Hf₂Ni₂P₃ [C2/m] was studied in DFT-r2SCAN, where its E_form equals -1.1 eV per atom.
stannite Ag₂CdGeSe₄ [I4̄2m] was studied in r2SCAN+rVV10, where its E_form equals -0.3 eV per atom.
In experiments on ZrAl2 (P63/mmc), the formation enthalpy is -162 kJ/mol (Knudsen effusion). C14 zirconium dialuminide was studied in revTPSS, where its E_form equals -0.6 eV per atom.
BaAuSb [P6₃/mmc] was studied in DFT-r2SCAN, where its E_form equals -1.1 eV per atom.
Within DFT-r2SCAN, strontium germanate [P1̄] is found to have an E_form of -2.5 eV per atom.
LuNi₄As₂ [P4₂/mnm] was studied in DFT-r2SCAN, where its E_form equals -0.6 eV per atom.
Within r2SCAN+U, Sc3MoO6 [R-3] is found to have an E_form of -3.4 eV per atom.
Pu₂Cu₁₇ [R3̄m] was studied in DFT-r2SCAN, where its E_form equals 0.0 eV per atom.
Ti₂VO₅ [Cmcm] was studied in DFT-r2SCAN, where its E_form equals -3.1 eV per atom.
Within DFT-r2SCAN, Ta₂Mo₂C₃ [C2/m] is found to have an E_form of -0.4 eV per atom.
Within DFT-r2SCAN, cadmium thiogermanate [Cc] is found to have an E_form of -0.7 eV per atom.
Y2Cr2O7 [I41/a] was studied in r2SCAN+U, where its E_form equals -3.0 eV per atom.
Fe₂Al₂Sb₂O₉ [Pbam] was studied in r2SCAN+U, where its E_form equals -2.2 eV per atom.
La2SeS2 [P-3m1] was studied in HSE06+D3, where its E_form equals -2.4 eV per atom.
Y₂CuAu [P2₁/m] was studied in DFT-r2SCAN, where its E_form equals -0.6 eV per atom.
CaPdGe [Pnma] was studied in DFT-r2SCAN, where its E_form equals -0.8 eV per atom.